Ge4C [Imma], fixed Si4C cell by DFT (LDA) → mean density of states in a window of roughly ±0.2 eV centred on E_F 0.180 states/eV per atom
MoPt2-type VPt2 [Immm], +1.2% biaxial strain in the (100) plane by MEAM (force field) → strain energy per atom 5.647 meV atom⁻¹, average in-plane stress (σ_xx + σ_yy)/2 (tensile > 0) 4.748 GPa
strontium cerium oxide (SrCeO3) [P3m1], (0001)-plane biaxial strain: +2.4% by PBE+D3 → strain energy per atom 11.46 meV atom⁻¹, average in-plane stress (σ_xx + σ_yy)/2 (tensile > 0) 4.875 GPa
perovskite MoNaO3 by DFT-PBE → average volume per atom 11.9 A^3/atom
ordered Zn0.2Hg0.8S [I-4m2] by DFT-PBEsol (remark: without LO-TO splitting) → ω_max(Γ) 281 cm⁻¹
ScHg3C [Pm-3m] by PET-OMat-S (machine-learned potential) → average volume per atom 20.8 A^3/atom
Ti2TaC2Si [P-6m2], uniaxial strain ∥ [11-20]: +1.6% by DFT (LDA) → mean density of states in a window of roughly ±0.4 eV centred on E_F 0.350 states/eV per atom, strain energy per atom 2.026 meV atom⁻¹, tension-positive uniaxial stress 4.095 GPa
PbZn5S6 [P3m1] by DFT-PBEsol → calculated density 4.777 g cm⁻³, mean NN distance 2.356 Å, length of lattice vector a 3.823 Å, c 19.95 Å, average nearest-neighbor distance at the 4-coordinate Pb site 2.788 Å
HfSSe [P3m1] by GW (G₀W₀@PBE) → computed E_gap 1.27 eV
ordered In0.5Al0.5P0.5As0.5 [P3m1], (0001)-plane biaxial strain: +1% by DFT (LDA) (remark: without LO-TO splitting) → ω_max(Γ) 413 cm⁻¹
intermetallic Fe2PtPd [P4/mmm] by MACE-MPA-0 (machine-learned potential) → average volume per atom 14.1 A^3/atom
manganese ruthenium arsenide (MnRuAs) [P-62m], at 6 GPa by revPBE → magnetization M 1.29 μB per atom; vs expt.: MnRuAs (Fe2P type, P-62m) at ambient pressure: saturation moment per atom = 1.3 μB
CdPbO2 [P4mm] by r²SCAN+rVV10 → computed lowest direct band-gap energy E_dir 0.934 eV
ordered Zr0.5Hf0.5Se2 [Pmmn] by DFT (LDA) → average volume per atom 22.6 A^3/atom
ordered Hf0.25Ti0.25Zr0.5S2 [C222] by MACE-MPA-0 (machine-learned potential) → average volume per atom 23.0 A^3/atom
calcium cadmium bromide (CaCdBr4) [C2/m], fixed CaCdCl4 cell by DFT (LDA) → computed E_gap 2.80 eV
intermetallic Ta2MoHg [Fm-3m] by DFT-r2SCAN → average volume per atom 17.8 A^3/atom
Ba2Bi2O2Se3 [C2/m], +1.5% uniaxial strain along [010], other dimensions held by DFT-PBEsol → hole eff. mass (directional harmonic avg.) 0.451 m₀, strain energy per atom 1.473 meV atom⁻¹, tension-positive uniaxial stress 1.301 GPa
ordered Ga0.5Al0.5N [Cm] by PET-OMat-S (machine-learned potential) → average volume per atom 11.2 A^3/atom
intermetallic Ni2CoInBi [P3m1] by DFT-PBEsol → average volume per atom 17.1 A^3/atom
ordered Ga0.8Al0.2As [I-4m2] by DFT-PBE → formation energy -0.37 eV/atom
Zr3Ge3N8 [Imm2], uniaxial strain ∥ [001]: -1% by HSE06@PBE → computed lowest direct band-gap energy E_dir 2.091 eV
rutile (TiO2), uniaxial strain ∥ [001]: -1.5% by DFT-r2SCAN → computed lowest direct band-gap energy E_dir 2.264 eV; vs expt.: unstrained TiO2 (rutile, P42/mnm): smallest direct gap = 3.2 eV
strontium cadmium iron oxide (Sr3CdFe2O6) [C2/m] by PET-OMat-S (machine-learned potential) → polycrystalline shear modulus in the Voigt-Reuss-Hill approximation 46.89 GPa, Young's modulus (Voigt–Reuss–Hill average) 119.2 GPa, isotropic Poisson ratio (VRH) 0.271, longitudinal sound velocity v_l (polycrystalline) 5.254 km/s, S-wave velocity of the polycrystalline material 2.943 km/s, elastic Debye temperature θ_D 396.3 K
rock-salt ScN [Fm-3m] by WC → mean density of states in a window of roughly ±0.2 eV centred on E_F 0.028 states/eV per atom, polycrystalline shear modulus in the Voigt-Reuss-Hill approximation 166.8 GPa, Young's modulus (Voigt–Reuss–Hill average) 397.1 GPa, C11 428.6 GPa, C12 106.4 GPa, C44 170.7 GPa
magnesium telluride (MgTe) [P63mc], uniaxial ε_[11-20] = +3%, ε_⊥ = 0 by DFT-PBEsol → static relative permittivity 8.2; vs expt.: unstrained MgTe (β, wurtzite, P63mc): static permittivity = 6.1
ordered Sn0.5Si0.5O2 [Cmmm] by DFT-HSE06 → computed lowest direct band-gap energy E_dir 3.638 eV
ReO3-type WO3 by DFT-PBEsol (remark: without LO-TO splitting) → ω_max(Γ) 563 cm⁻¹
Zr10AlSi6Sn [P-31m] by AM05 (remark: doubtful: it includes the strain energy of another functional's geometry) → formation energy -0.76 eV/atom
ordered W0.5Mo0.5S1.75Se0.25 [P3m1], (0001)-plane biaxial strain: -1% by PBE+D3(BJ) → computed lowest direct band-gap energy E_dir 1.209 eV
hexagonal diamond Sn [P63/mmc] by GFN1-xTB (tight binding) → average volume per atom 34.5 A^3/atom; vs expt.: Sn (I41/amd): volume = 27.06 Å³/atom (298 K, diffraction)
niobium tungsten chromium nitride (NbWCr2N2) [P4/nmm], P4/nmm chemical order, 0% hetero-pairs by WC (remark: doubtful: it includes the strain energy of another functional's geometry) → E − E(P4/nmm order, 50% unlike pairs) 0.929 meV atom⁻¹